DFT results

Calculations on Bi2Sb2Se3Te3 in Cm, No. 8 with PBE yield a formation enthalpy of -0.23 eV per atom.
Calculations on TiV4Si3 (titanium vanadium silicide) in I4/mcm, No. 140 with PBE yield a formation enthalpy of -0.56 eV per atom.
With r2SCAN+D3(BJ)-ATM+SOC, we obtain for TaNb2N3 (tantalum niobium nitride) in R32, No. 155 a formation enthalpy of -1.38 eV per atom.
Calculations on rock-salt strontium monoxide with PBE yield a formation enthalpy of -2.74 eV per atom. Experimentally, it has a formation enthalpy of -3.068 eV/atom (298 K, Kubaschewski thermochemical tables).
With LDA, we obtain for the Fe-Co compound Fe3Co in Pmma, No. 51 (remark: doubtful: it includes the strain energy of another functional's geometry) a formation enthalpy of 0.03 eV per atom.
Calculations on NaCuZn2H6 (sodium copper zinc hydride) in Fm-3m, No. 225 with PET-OMat-S (machine-learned potential) yield a formation enthalpy of 0.29 eV per atom.
Calculations on Si2GeSn in P3m1 with PBEsol yield a formation enthalpy of 0.13 eV per atom.
With PET-OMAD-S (machine-learned potential), we obtain for bismuth selenide iodide in Pnma, No. 62 a formation enthalpy of -0.50 eV per atom. In experiments on it, the formation enthalpy is -27.2 kcal/mol (vapour pressure measurement).
Calculations on the Pt-Pd-Bi compound PtPd2Bi3 in R-3c, No. 167 with PET-OMat-S (machine-learned potential) yield a formation enthalpy of -0.28 eV per atom.
Calculations on Mg4ZnO5 in Immm with r2SCAN yield a formation enthalpy of -2.69 eV per atom.
Calculations on CsNC in Amm2, No. 38 with r2SCAN yield a formation enthalpy of -0.42 eV per atom. When CsNC (Pm-3m) is measured, the formation enthalpy is -27 kcal/mol (298 K).
With PET-OMAD-S+D3(BJ) (machine-learned potential), we obtain for a sheet of Sn4S5Se3 in Pm (1 layer) a formation enthalpy of -0.38 eV per atom.
Calculations on Ge2SbGaTe5 in P3m1, No. 156 with rev-vdW-DF2 yield a formation enthalpy of -0.12 eV per atom.
Calculations on SnSi5C6 in P3m1 with SevenNet-l3i5+D3(BJ) (machine-learned potential) yield a formation enthalpy of -0.05 eV per atom.
Calculations on the Ta-Nb-W-Co compound TaNbWCo9 in R3m, No. 160 with PBEsol yield a formation enthalpy of -0.22 eV per atom.
With r2SCAN+SOC, we obtain for 2H-indium monoarsenide (remark: doubtful: it includes the strain energy of another functional's geometry) a formation enthalpy of -0.39 eV per atom. As measured, InAs (F-43m) has a formation enthalpy of -58.6 kJ/mol (298 K).
Calculations on Cs3Mg3Br5Cl4 in P-1, No. 2 with revTPSS (remark: doubtful: it includes the strain energy of another functional's geometry) yield a formation enthalpy of -1.90 eV per atom.
With WC, we obtain for the Y-Ni-Al compound YNiAl in P-62m, No. 189 (remark: doubtful: it includes the strain energy of another functional's geometry) a formation enthalpy of -0.61 eV per atom.
Calculations on Ta8B3C in P422 with PBEsol yield a formation enthalpy of -0.47 eV per atom.
With PBE+D3, we obtain for a sheet of SnCuO2 (tin copper oxide) in P4mm, No. 99 (1 layer) (remark: doubtful: it includes the strain energy of another functional's geometry) a formation enthalpy of -0.65 eV per atom.
Calculations on CaMg2WO6 (calcium magnesium tungsten oxide) in P2_1/c, No. 14 with PBEsol yield a formation enthalpy of -2.65 eV per atom.
Calculations on CdHgZnTe3 (cadmium mercury zinc telluride) in Imm2, No. 44 with r2SCAN yield a formation enthalpy of -0.43 eV per atom.
With RPBE, we obtain for paraelectric lithium metatantalate (remark: doubtful: it includes the strain energy of another functional's geometry) a formation enthalpy of -2.55 eV per atom. In the lab, LiTaO3 (hexagonal, R3c) shows a formation enthalpy of -1419.2 kJ/mol (298 K).
With PET-MAD-S 1.6+D3(BJ) (machine-learned potential), we obtain for a sheet of HfZrSe3S a formation enthalpy of -1.56 eV per atom.